Calculated properties

Co4Rh2O9 (space group P-3c1) | HSE06 hybrid DFT | calculated least direct gap 2.77 eV | calculated band gap with spin-orbit coupling 2.68 eV
AgFePt2O6 (space group C2/m) | r²SCAN+U | calculated least direct gap 2.00 eV
Ag3Sn4SiP6 (space group I-42m) | HSE06 hybrid DFT | calculated least direct gap 0.74 eV
Tl2Si2O5 (space group Pbcn) | HSEsol | calculated least direct gap 3.09 eV | density 5.86 g/cm³ | energy above competing phases 28 meV/atom
Si2TeS3 (space group P21/c) | HSE06 hybrid DFT | calculated least direct gap 2.79 eV | calculated band gap with spin-orbit coupling 2.69 eV
CdZnSiSe4 (space group P222) | r²SCANh | calculated least direct gap 2.50 eV | density 4.87 g/cm³ | energy above competing phases 43 meV/atom
strontium gallate (space group Pmmn) | PBE0 | calculated least direct gap 5.63 eV | calculated band gap with spin-orbit coupling 5.52 eV | density 5.49 g/cm³ | energy above competing phases 74 meV/atom; vs lab value: SrGa2O4 (phase not stated): optical gap = 4.7 eV (optical absorption)
M'-yttrium tantalate | r²SCANh | calculated least direct gap 5.91 eV | calculated band gap with spin-orbit coupling 5.48 eV | density 7.57 g/cm³ | energy above competing phases -68 meV/atom; vs lab value: optical gap = 5.1 eV (at an unstated temperature, from absorption and luminescence, on a powder); YTaO4 (C2/c): band gap = 5.0 eV (transmittance); YTaO4 (M' monoclinic, P2/c): density = 7.55 g/cm³ (lightly doped phosphor)
Tl2SrSb4Si4O20 (space group Pc) | HSE06 hybrid DFT | calculated least direct gap 4.54 eV
AuSiAs (space group R-3) | HSE06+D3 | calculated least direct gap 1.27 eV | density 7.87 g/cm³ | energy above competing phases 250 meV/atom
GaSBr (space group P3m1) | HSE06+D3 | calculated least direct gap 2.62 eV | calculated band gap with spin-orbit coupling 2.43 eV | density 4.12 g/cm³ | energy above competing phases 17 meV/atom
RbTiO(NO3)3 (space group P21) | HSE06 hybrid DFT | calculated least direct gap 4.17 eV | calculated band gap with spin-orbit coupling 4.17 eV
CsScBr4 (space group P21/c) | HSE06 hybrid DFT | calculated least direct gap 4.59 eV | calculated band gap with spin-orbit coupling 4.50 eV | density 3.41 g/cm³ | energy above competing phases 20 meV/atom
NaPb2Mg2V3O12 (space group I41/acd) | r²SCAN+U | calculated least direct gap 2.76 eV
Cs2In2O3 (space group Pnc2) | HSE06 hybrid DFT | calculated least direct gap 2.44 eV
thortveitite-type yttrium pyrosilicate | HSE06 hybrid DFT | calculated least direct gap 6.60 eV | calculated band gap with spin-orbit coupling 6.60 eV
TlIn3Te4 (space group I422) | r2SCAN meta-GGA | calculated least direct gap 0.65 eV
Tl2MgSnSe4 (space group I-42m) | HSE06 hybrid DFT | calculated least direct gap 1.07 eV | calculated band gap with spin-orbit coupling 0.87 eV
NaSc(TeO3)2 (space group R3) | HSE06+D3 | calculated least direct gap 5.03 eV | density 4.55 g/cm³ | energy above competing phases 65 meV/atom
YHfONS (space group P3m1) | HSE06 hybrid DFT | calculated least direct gap 3.65 eV
(NO)(PF6) (space group P-1) | HSE06 hybrid DFT | calculated least direct gap 4.86 eV
Mg4Al2Te7 (space group C2) | r²SCANh | calculated least direct gap 3.20 eV | density 4.01 g/cm³
BaLaSn2SiP3S12 (space group P1) | SCAN | calculated least direct gap 2.67 eV | calculated band gap with spin-orbit coupling 2.55 eV
Cs2InSb2 (space group Pnma) | HSE06 hybrid DFT | calculated least direct gap 1.26 eV